Computed values

| Formula | Symmetry | System | Functional | Remark | Calculated VBM–CBM gap [eV] | experiment |
|---|---|---|---|---|---|---|
| ordered Mg0.5Hg0.5S | R3m | - | DFT (LDA) | - | 0.68 | - |
| ordered K0.5Li0.5NbO3 | R3 | -3% biaxial strain in the (0001) plane | PBE+D2 | - | 4.10 | - |
| Ag2Te | Cmce | - | r2SCAN+rVV10 | - | 0.00 | Ag2Te (P21/c): band gap 0.01 eV |
| tetragonal TiSrO3 | I4/mcm | - | DFT-r2SCAN | - | 2.31 | band gap 3.26 eV (perovskite, single crystal, 3 K, optical absorption) |
| GaBSb2 | P-4m2 | - | r2SCAN+D4 | - | 0.00 | - |
| zincblende InN | - | - | BLYP | - | 0.00 | band gap 0.61 eV (zincblende, direct) |
| cubic perovskite ZrPbO3 | - | - | GLLB-SC | - | 4.68 | - |
| Zn2STe | P-4m2 | - | DFT-HSE06 | - | 1.96 | ZnS0.5Te0.5 (alloy): band gap 2.36 eV |
| GeTiO4 | F-43m | -4.5% biaxial strain in the (001) plane, other dimensions held | DFT-r2SCAN | - | 5.35 | - |
| CdCoO2 | P-4m2 | - | RPBE | not the ground state | 0.00 | - |
| ordered Sn0.5Ge0.25Si0.25O2 | Pmmm | +4.5% shear strain between [010] and [100] | DFT-PBEsol | - | 1.11 | - |
| Ni8CoFe2Mn | P4/mmm | - | DFT-PBE | - | 0.00 | - |
| Ir2B3 | C2/m | -0.75% uniaxial strain along [001] | DFT-PBE | - | 0.00 | - |
| ThLa | Pm-3m | - | DFT-PBEsol | - | 0.00 | - |
| ordered In0.25Ga0.75N | P3m1 | +1% biaxial strain in the (0001) plane | PBE0@PBE | - | 2.26 | In0.25Ga0.75N (alloy, wurtzite, P63mc): band gap 2.71 eV (film, spectroscopic ellipsometry) |
| fcc Co | - | -1.5% uniaxial strain along [110], other dimensions held | DFT-PBEsol | - | 0.00 | unstrained Co (A1, Fm-3m): band gap 0 eV (metallic, no gap) |
| WTeO6 | Fm-3m | - | DFT-HSE06 | - | 3.14 | - |
| α-Si3N4 | - | -1.5% biaxial strain in the (0001) plane | GFN1-xTB (tight binding) | - | 5.04 | unstrained Si3N4 (P31c): optical gap 5.6 eV (powder, diffuse reflectance edge) |
| W2ScCuO8 | C2/c | - | DFT-PBEsol | - | 0.83 | - |
| CdS | P6_3mc | on the lattice of CdSe | HSE06@PBE | - | 1.61 | unstrained CdS (P63mc): band gap 2.58 eV (at 1.3 K) |
| GaAlO3 | R32 | - | GW (G0W0 from PBE) | - | 5.90 | GaAlO3 (alloy, R-3c): band gap 6.45 eV (film, XPS energy-loss onset) |
| W3NbS7Se | P3m1 | +2% uniaxial strain along [1-100], other dimensions held | optB86b-vdW | - | 0.00 | - |
| Sc5Y2N7 | R-3m | -2.25% biaxial strain in the (0001) plane, other dimensions held | DFT (LDA) | - | 0.00 | - |
| Sn8Pd3Au5 | P-3m1 | on the lattice of Au5Cu3Sn8 | DFT-PBEsol | - | 0.00 | - |
| pyrite-type SnO2 | - | - | HSE06@PBE | - | 2.10 | SnO2 (rutile, P42/mnm): band gap 3.8 eV (powder, UV-vis-NIR diffuse reflectance) |
| BiZn | Pbca | +4.5% biaxial strain in the (001) plane | DFT-PBEsol | - | 0.00 | - |
| SnHfO4 | P4/mmm | - | DFT-HSE06 | - | 2.25 | - |
| CoNiAl2 | P4/mmm | -1.2% biaxial strain in the (110) plane | DFT-PBEsol | - | 0.00 | - |
| ordered K0.5Li0.5Te | P6_3/mmc | - | DFT-PBE | - | 0.00 | - |
| Na6Cl5I | Cmmm | - | HSE03 | - | 5.57 | - |
| Ca2ZrTiO6 | Amm2 | - | DFT-HSE06 | - | 4.45 | - |
| NaSbF4 | R-3m | - | r2SCAN+D3(BJ) | - | 4.06 | - |